At the r2SCAN level, a Zr_Ac center in AcScO3 [Imma, no. 74] (1 in 8) shows a lattice constant a of 5.798 Å, a lattice parameter b of 8.154 Å, a lattice constant c of 5.792 Å, an average distance from the dopant site to its 5 nearest neighbors of 2.258 Å and a ΔV/V (per-atom volumes) of -1.277 %.

Experimentally, Cd2CuP2O8 (P-1) has a = 4.798, b = 5.58, c = 6.722 Å (single crystal, 295 K, single-crystal diffraction, on the paper's own axes). At the HSE06 level, Cd2CuP2O8 [P-1, no. 2] shows a lattice constant a of 4.840 Å, a lattice parameter b of 5.632 Å, a lattice constant c of 6.797 Å, a mass density of 4.758 g/cc, a mean NN distance of 1.675 Å and a shortest interatomic contact of 1.522 Å.

At the r2SCAN level, Ba3CaRh2O9 [P-3m1] shows a lattice constant a of 5.802 Å and a lattice constant c of 7.158 Å.

At the r2SCAN level, a Lu_La center (next to 12 La) in La7Zr [Fm-3m, no. 225] (1 in 28) shows a lattice constant a of 10.31 Å, an average distance from the dopant site to its 12 nearest neighbors of 3.623 Å and a ΔV/V (per-atom volumes) of -0.404 %.

At the r2SCAN level, Mg substituting for Au in K4AuCuAs2 [C2/m] (1 in 4) shows a lattice constant a of 7.806 Å, a lattice parameter b of 10.01 Å, a lattice constant c of 5.888 Å and a ΔV/V (per-atom volumes) of 1.205 %.

At the r2SCAN level, a Bi_Cu center in delafossite CuInO2 [R-3m, no. 166] (1 in 7) shows a lattice constant a of 3.302 Å, a lattice constant c of 17.92 Å, an average distance from the dopant site to its 2 nearest neighbors of 2.275 Å and a ΔV/V (per-atom volumes) of 2.478 %.

According to r2SCAN, Mo substituting for Sb in Sc2SbSe [Pnma] (1 in 8) has a lattice constant a of 6.867 Å, a lattice parameter b of 3.988 Å, a lattice constant c of 13.58 Å, an average distance from the dopant site to its 7 nearest neighbors of 2.791 Å and a ΔV/V (per-atom volumes) of -0.689 %.

According to r2SCAN, a Ta_Li center in ilmenite-type LiNbO3 [R-3, no. 148] (1 in 8) has a lattice constant a of 5.168 Å, a lattice constant c of 14.44 Å, an average distance from the dopant site to its 6 nearest neighbors of 2.011 Å and a ΔV/V (per-atom volumes) of 1.214 %.

At the r²SCAN+D3(BJ) level, a Bi_Te center in 1T-TiTe2 (1 in 18) shows a lattice constant a of 3.776 Å, a lattice constant c of 6.536 Å, an average distance from the dopant site to its 3 nearest neighbors of 2.885 Å and a ΔV/V (per-atom volumes) of -0.314 %.

At the r2SCAN level, Sc8C3NS3 [R-3m, no. 166] shows a lattice constant a of 6.803 Å and a lattice constant c of 17.54 Å.

At the r²SCAN+D3(BJ) level, Ta substituting for Ni in O1-NiO2 [P-3m1] (1 in 9) shows a lattice constant a of 2.820 Å, an average distance from the dopant site to its 6 nearest neighbors of 1.983 Å and a ΔV/V (per-atom volumes) of 3.966 %.

Experiment gives BAs (F-43m) a = 4.777 Å (cubic, 298 K) and a density of 5.22 g/cm³ (zincblende, 300 K). At the PBEsol level, zinc-blende BAs shows a lattice constant a of 4.778 Å, a mass density of 5.221 g/cc, a mean NN distance of 2.069 Å and an average distance d_avg from As to the 4 nearest atoms of 2.069 Å.

At the r2SCAN level, CrIr3 [P63/mmc, no. 194] shows a lattice constant a of 5.411 Å and a lattice constant c of 4.314 Å.

According to r2SCAN, an Ag_Ni center in RhCo3Ni2Al6 [Fmmm, no. 69] (1 in 4) has a lattice constant a of 5.818 Å, a lattice parameter b of 5.820 Å, a lattice constant c of 17.48 Å, an average distance from the dopant site to its 8 nearest neighbors of 2.606 Å and a ΔV/V (per-atom volumes) of 3.394 %.

In experiments on RbNaS (P4/nmm), a = 4.711, c = 7.56 Å (anti-PbFCl). According to HSE06, RbNaS [P4/nmm, no. 129] has a lattice constant a of 4.704 Å, a lattice constant c of 7.588 Å, a mass density of 2.780 g/cc, a mean NN distance of 3.005 Å and a shortest interatomic contact of 2.823 Å.

According to r2SCAN, a Ge_Sb center (site 4 of 4) in In7GaSb8 [P-4m2, no. 115] (6.25% Ge) has a lattice constant a of 4.585 Å, a lattice constant c of 25.85 Å, an average distance from the dopant site to its 4 nearest neighbors of 2.585 Å and a ΔV/V (per-atom volumes) of -1.399 %.

In experiments on Sn (white, tetragonal, I41/amd), the density is 7.31 g/cm³ (298 K). According to r2SCAN, Sn [P63/mmc] has a lattice constant a of 4.634 Å, a lattice constant c of 15.20 Å, a mass density of 5.579 g/cc, a mean NN distance of 2.838 Å and a d_min (non-H atoms only) of 2.835 Å.

According to PBEsol, a slab cut parallel to the (11-20) plane of PdSe (about 11 Å thick) has a lattice constant a of 3.435 Å, a lattice parameter b of 6.542 Å, a mean NN distance of 2.483 Å and a z_max − z_min of the atomic positions of 9.056 Å.

At the r2SCAN level, a Ga_Si center (site 1 of 2) in TaSiC2 [Cm, no. 8] (1 in 12) shows a lattice constant a of 11.07 Å, a lattice parameter b of 3.270 Å, a lattice constant c of 6.141 Å, an average distance from the dopant site to its 4 nearest neighbors of 2.041 Å and a ΔV/V (per-atom volumes) of 0.778 %.

According to r2SCAN, Ba2Ag [P-3m1] has a lattice constant a of 4.831 Å, a lattice constant c of 7.825 Å, a mass density of 4.017 g/cc, a mean NN distance of 3.346 Å and a shortest interatomic contact of 3.346 Å.

According to r2SCAN, BaMgPt2Zn [I-4m2, no. 119] has a lattice constant a of 4.307 Å and a lattice constant c of 11.66 Å.

According to r2SCAN, an O_P center (site 2 of 2) in Sr8AuP5 [I-4, no. 82] (1 in 10) has a lattice constant a of 9.363 Å, a lattice constant c of 9.292 Å and a ΔV/V (per-atom volumes) of 0.725 %.

According to PBEsol, a (010) film of Nb5Ni (about 13 Å thick ({110} on the underlying cubic axes)) has a lattice constant a of 3.275 Å, a lattice parameter b of 4.529 Å, a mean NN distance of 2.671 Å and a z_max − z_min of the atomic positions of 11.01 Å.

At the PBEsol level, a Ti_Nb center in LaNb2Fe9 [C2/m, no. 12] (1 in 6) (remark: doubtful) shows a lattice constant a of 8.365 Å, a lattice parameter b of 4.829 Å, a lattice constant c of 8.319 Å, an average distance from the dopant site to its 16 nearest neighbors of 2.843 Å and a ΔV/V (per-atom volumes) of -0.165 %.

At the r2SCAN level, a Sc_In center in Mg2AgInTe4 [I-42m, no. 121] (1 in 5) shows a lattice constant a of 6.508 Å, a lattice constant c of 12.83 Å, an average distance from the dopant site to its 4 nearest neighbors of 2.792 Å and a ΔV/V (per-atom volumes) of 0.032 %.

According to r2SCAN, NaAg4Cl5 [I4/mmm] has a lattice constant a of 3.925 Å, a lattice constant c of 27.73 Å, a mass density of 4.913 g/cc, a mean NN distance of 2.767 Å and a shortest interatomic contact of 2.762 Å.

At the r2SCAN level, Ag2Cu7 [P-31m] shows a lattice constant a of 4.581 Å and a lattice constant c of 6.365 Å.

At the r2SCAN level, ZrCu2Ga [Fm-3m] shows a lattice constant a of 6.180 Å, a mass density of 8.105 g/cc, a mean NN distance of 2.676 Å and a shortest interatomic contact of 2.676 Å.

At the r2SCAN level, Sr2Mg5Ag5 [Pmmm, no. 47] shows a lattice constant a of 4.649 Å, a lattice parameter b of 5.975 Å, a lattice constant c of 10.11 Å, a mass density of 4.942 g/cc, a mean NN distance of 2.944 Å and an average distance d_avg from Sr to the 18 nearest atoms of 3.643 Å.

According to r2SCAN, a Ge_C center (next to 4 Si) in Ta2TiSi2C5 [P3m1, no. 156] (1 in 15) has a lattice constant a of 3.315 Å, a lattice constant c of 13.58 Å, an average distance from the dopant site to its 4 nearest neighbors of 2.310 Å and a ΔV/V (per-atom volumes) of 4.454 %.

According to r2SCAN, CdZn6Se7 [R3m] has a lattice constant a of 4.045 Å and a lattice constant c of 69.79 Å.

At the PBEsol level, a Ni_Mn center in L21 MnFe2Al (1 in 8) (remark: not the ground state) shows a lattice constant a of 5.597 Å, an average distance from the dopant site to its 8 nearest neighbors of 2.422 Å and a ΔV/V (per-atom volumes) of -0.193 %.